Simulation summary

crystal & symmetry & system & experiment & functional & result \\
\hline
YBa$_{4}$SbO$_{8}$ & Cmmm, #65 & - & - & MACE-MPA-0 (machine-learned potential) & E$_{f}$ -2.8 eV atom⁻¹ \\
TiCu$_{2}$Rb$_{2}$S$_{4}$ & P4$_{2}$/mcm, #132 & ε$_{biax}$ = +0.5% in the (001) plane & - & hybrid DFT (HSE06) & calculated smallest direct gap 3.019 eV \\
Bi$_{2}$Sr$_{3}$O$_{4}$Te$_{2}$ & R-3m, #166 & - & - & MACE-MPA-0+D3(BJ) (machine-learned potential) & V/N 21 Å³ per atom \\
Zn$_{4}$Pb$_{3}$S$_{7}$ & Cm, #8 & - & - & SG4 & electron effective mass m* 0.76 m0 \\
PtPdV & Pmmn, #59 & - & - & DFT-PBEsol & V/N 14 Å³ per atom \\
ZnLi$_{2}$SiSe$_{2}$Te$_{2}$ & C2, #5 & - & - & DFT-PBEsol & E$_{f}$ -0.6 eV atom⁻¹ \\
Zr2Nb2Ge3 & C2/m & +0.75% biaxial strain in the (001) plane & - & DFT-PBEsol & DOS within ~0.2 eV of E$_{F}$ 0.445 states/eV per atom; energy difference ΔE with respect to the unstrained lattice 1.593 meV/atom; direction-averaged in-plane stress σ$_{ip}$ (positive for tension) 1.817 GPa \\
Zn$_{2}$SrSb$_{2}$ & P-3m1, #164 & under uniaxial strain of +2.4% in the [1-100] direction & unstrained Zn2SrSb2 (P-3m1): volume 27.06 Å³/atom (diffraction) & DFT (r2SCAN) & V/N 28 Å³ per atom \\